Calculated properties

Q: What does DFT (PBEsol) give for TiNiGePb (space group Pmn2₁)?
A: The formation enthalpy is -0.27 eV/atom.

Task: estimate the revPBE+D3 result for CsPbI2Br (space group P4/mmm).
Answer: formation enthalpy -1.47 eV/atom

Q: What does r2SCAN meta-GGA give for TiWAlC (space group P6̄m2) (P-6m2 order with 0% unlike pairs) (remark: doubtful: it includes the strain energy of another functional's geometry)?
A: The formation enthalpy is -0.42 eV/atom.

Q: What does PBE+U give for SrVGe₂O₇ (space group Cmcm)?
A: The formation enthalpy is -2.46 eV/atom.

Task: estimate the DFT (PBEsol) result for Zr₂TiMoSi₈ (space group P2).
Answer: formation enthalpy -0.61 eV/atom

Task: estimate the DFT (PBE) result for PbFCl-type CaFI.
Answer: formation enthalpy -2.84 eV/atom

Task: estimate the DFT (PBEsol) result for HCoSe₂ (space group Cmcm).
Answer: formation enthalpy -0.16 eV/atom

Q: What does DFT (PBE) give for SbGaS2Te (space group Imm2)?
A: The formation enthalpy is -0.19 eV/atom.

Task: estimate the r2SCAN meta-GGA result for Sr₂CaZr₂O₇ (space group I4mm) (remark: doubtful: it includes the strain energy of another functional's geometry).
Answer: formation enthalpy -3.48 eV/atom

Q: What does PBE+D3(BJ) give for Al₃GaAs₄ (space group R3m) (remark: doubtful: it includes the strain energy of another functional's geometry)?
A: The formation enthalpy is -0.38 eV/atom.

Q: What does DFT (PBEsol) give for Co₄NiSi₁₀ (space group R3̄m)?
A: The formation enthalpy is -0.58 eV/atom.

Q: What does WC give for SnCdZn₂O₄ (space group Amm2) (remark: doubtful: it includes the strain energy of another functional's geometry)?
A: The formation enthalpy is -1.27 eV/atom.

Task: estimate the DFT (PBE) result for La₂ScAlO₆ (space group P4/mmm) (remark: doubtful: it includes the strain energy of another functional's geometry).
Answer: formation enthalpy -3.25 eV/atom

Q: What does DFT (PBE) give for Fe2CuNi (space group P3m1)?
A: The formation enthalpy is 0.08 eV/atom.

Q: What does DFT (PBE) give for BaSrMn₂O₆ (space group P6̄m2) (spins ferromagnetic)?
A: The formation enthalpy is -2.25 eV/atom.

Experimentally, GeTe (R3m) has a formation enthalpy of -7.8 kcal/mol (298 K).
Q: What does r2SCAN meta-GGA give for germanium monotelluride (space group P6₃/mmc)?
A: The formation enthalpy is 0.07 eV/atom.

Task: estimate the PBE+U result for EuNdCo₁₇ (space group R3m).
Answer: formation enthalpy 0.00 eV/atom

Q: What does DFT (PBE) give for Pb₂CaMoO₆ (space group Fm3̄m)?
A: The formation enthalpy is -1.82 eV/atom.

Q: What does DFT (PBEsol) give for Be₂HgZn₃S₆ (space group P3m1)?
A: The formation enthalpy is -0.75 eV/atom.

Q: What does TPSS give for Sc₂TaNbO₈ (space group P2) (remark: doubtful: it includes the strain energy of another functional's geometry)?
A: The formation enthalpy is -3.11 eV/atom.

Q: What does DFT (PBEsol) give for rock-salt tin monophosphide (space group Fm3̄m)?
A: The formation enthalpy is -0.08 eV/atom.

When MgZn2 (P63/mmc) is measured, the formation enthalpy is -41.4 kJ/mol (298 K, acid solution calorimetry).
Q: What does DFT (PBEsol) give for C15 MgZn2 (space group Fd-3m)?
A: The formation enthalpy is -0.14 eV/atom.

Task: estimate the SevenNet-l3i5 (machine-learned potential) result for Ga₄P₃Bi (space group P4̄m2).
Answer: formation enthalpy -0.26 eV/atom

Task: estimate the PBE+U result for In₃MnFe₂O₉ (space group Cmcm).
Answer: formation enthalpy -1.90 eV/atom